At the SCAN level, orthorhombic Al1 N2 O1 Ta1 (Fmmm, No. 69) (remark: doubtful: it includes the strain energy of another functional's geometry) shows a formation energy of -1.06 eV/atom. According to PBEsol, orthorhombic N5 Nb2 Ti3 (Immm, No. 71) (biaxial ε_∥ = -1%, (001) plane) has a density of states within about 0.2 eV of the Fermi level of 0.429 states/eV per atom and a mean in-plane stress, positive in tension of -5.709 GPa. At the PBEsol level, hexagonal P6 Ta5 (P63/mcm, No. 193) shows a density of states within about 0.4 eV of the Fermi level of 0.397 states/eV per atom. According to HSE06@PBE, tetragonal Cs2 O8 Rb1 Ta1 (I-42m, No. 121) has a theoretical smallest direct gap of 6.052 eV. According to PBEsol, orthorhombic As1 Ga1 In1 P1 (Pmm2, No. 25) (remark: without LO-TO splitting) has a highest zone-center phonon of 318 cm-1. At the PW91 level, Li2TaNbO6 (R3) (remark: doubtful) shows an electron effective mass of 1.51 m_e. At the LDA level, monoclinic Al2 As1 Ga2 P3 (Pm, No. 6) (biaxial ε_∥ = +2.4%, (100) plane) shows an electron effective mass of 0.10 m_e. According to LDA, RuCoNi2Si8 (P2/m) has a volume of 13.0 Å³/atom. At the PBEsol level, cubic hafnium vanadate (HfV2O7) (Pa-3, No. 205) shows a lattice constant a of 8.868 Å, a density of 3.737 g/cm³, a mean distance to the nearest neighbour of 1.733 Å, a shortest distance from V to its first shell of neighbours of 1.690 Å and a longest distance from V to its first shell of neighbours of 1.760 Å. In experiments on HfV2O7 (Pa-3), a = 8.753 Å (diffraction). According to PBE, monoclinic Ge1 Si6 Sn1 (Cm, No. 8) has a lattice constant a of 7.981 Å, a lattice constant b of 7.997 Å, a lattice constant c of 5.657 Å, a density of 3.310 g/cm³ and a mean distance to the nearest neighbour of 2.423 Å. According to PBE, cubic Co3 Te4 (Fd-3m, No. 227) (biaxial ε_∥ = +1%, (001) plane) (remark: doubtful) has an energy relative to the unstrained cell of 1.439 meV/atom and a spin polarisation near the Fermi level of -10.89 %. At the PBE level, Pb2MoO5 (C2/m) (+2% uniaxial strain along [010], other dimensions held) shows an energy relative to the unstrained cell of 1.105 meV/atom and a uniaxial stress, positive in tension of 1.092 GPa. At the PBEsol level, orthorhombic Fe1 Pd6 Pt1 (Cmcm, No. 63) shows a volume of 14.3 Å³/atom. At the PET-OMat-S (machine-learned potential) level, tetragonal Co1 Mn3 (P4/mmm, No. 123) shows a bulk modulus of 137 GPa. According to PBE, orthorhombic titanium orthosilicate (TiSiO4) (Pmc21, No. 26) has a lowest optical phonon at the zone centre (negative if imaginary) of 33.11 cm⁻¹, a mean electronic relative permittivity of 2.699 and a long-wavelength refractive index (mean over directions) of 1.643. At the LDA level, monoclinic Bi2 Cl2 Sc1 Ta1 (P2/m, No. 10) shows a density of states within about 0.2 eV of the Fermi level of 0.526 states/eV per atom.